CoNi2Mn (space group P2/m) by r²SCAN => electronic density of states near the Fermi level (within about 0.2 eV) 0.845 states/eV per atom, average v_F 3.098 10⁵ m/s, spin polarization around the Fermi energy -58.74 %, highest spin moment of any atom 3.343 μ_B
rocksalt NTi by GGA-PBE => electronic density of states near the Fermi level (within about 0.2 eV) 0.426 states/eV per atom, average v_F 7.005 10⁵ m/s
C₅W₄Zr (space group P6̄m2), in the unit cell of NbW₄C₅ by GGA-PBEsol => electronic density of states near the Fermi level (within about 0.2 eV) 0.336 states/eV per atom
RuSi₄Zr (space group Amm2) by r²SCAN (remark: doubtful) => electronic density of states near the Fermi level (within about 0.2 eV) 0.116 states/eV per atom
fluorite-type H₂Lu, (111)-plane biaxial strain: -1% by WC => electronic density of states near the Fermi level (within about 0.2 eV) 0.191 states/eV per atom, average v_F 7.208 10⁵ m/s
ordered Zr₀.₅Ti₀.₅Si (space group Cmmm) by r2SCAN+rVV10 => electronic density of states near the Fermi level (within about 0.2 eV) 0.517 states/eV per atom
TiPSe3 (space group R-3) by DFT-LDA => electronic density of states near the Fermi level (within about 0.2 eV) 0.789 states/eV per atom, highest spin moment of any atom 0.006 μ_B, spin polarization around the Fermi energy 10.62 %
ordered Hf₀.₂₅Zr₀.₂₅Ti₀.₅Si (space group Pm), (001)-plane biaxial strain: +1.2% by PW91 => electronic density of states near the Fermi level (within about 0.2 eV) 0.284 states/eV per atom
rock-salt VN (space group Fm-3m) by PW91 => electronic density of states near the Fermi level (within about 0.2 eV) 0.873 states/eV per atom, G_H 162.0 GPa, Hill-averaged Young's modulus 415.6 GPa, C11 616.0 GPa, C12 170.2 GPa, C44 130.6 GPa; vs measured: shear modulus 159 GPa (isotropic average), Young's modulus 357 GPa (NaCl type); VN (Fm-3m): C11 533 GPa (film, line-focus acoustic microscopy), C44 133 GPa (film, line-focus acoustic microscopy); VN (cubic, Fm-3m): C12 121 GPa (epitaxial single-crystal film on MgO(001), 1.2 um thick, SAW velocity directional variation)
AsBrSn₂ (space group Amm2), under uniaxial strain of +3% in the [100] direction by DFT-LDA (remark: doubtful) => electronic density of states near the Fermi level (within about 0.2 eV) 0.097 states/eV per atom
In2O (space group Pn-3m) by GGA-PBE => electronic density of states near the Fermi level (within about 0.2 eV) 0.496 states/eV per atom
As₂CdSi (space group R3m), (0001)-plane biaxial strain: -2.4% by GGA-PBEsol => electronic density of states near the Fermi level (within about 0.2 eV) 0.318 states/eV per atom, strain energy per atom 8.586 meV per atom, half-trace of the in-plane stress tensor (compression negative) -2.355 GPa